First-principles data

spinel CdCr<sub>2</sub>O<sub>4</sub>
functional: PBE+D3
static ε<sub>r</sub>: 11.8

tetragonal AgGaS<sub>2</sub>
functional: BEEF-vdW
remark: without LO-TO splitting
top zone-centre optical mode: 330 cm^-1
experiment: highest zone-centre phonon = 368 cm⁻¹ (a transverse E mode)

hexagonal La<sub>2</sub>O<sub>2</sub>S
functional: revPBE
cell parameter a: 4.092 Å
c-axis lattice parameter: 7.011 Å
experiment: a = 4.051, c = 6.943 Å (A-type rare earth oxide)

zinc-blende GaAs (F-43m)
functional: r²SCAN, harmonic
remark: without LO-TO splitting
top zone-centre optical mode: 265 cm^-1
experiment: highest zone-centre phonon = 269.1 cm⁻¹ (polycrystal, 295 K, micro-Raman)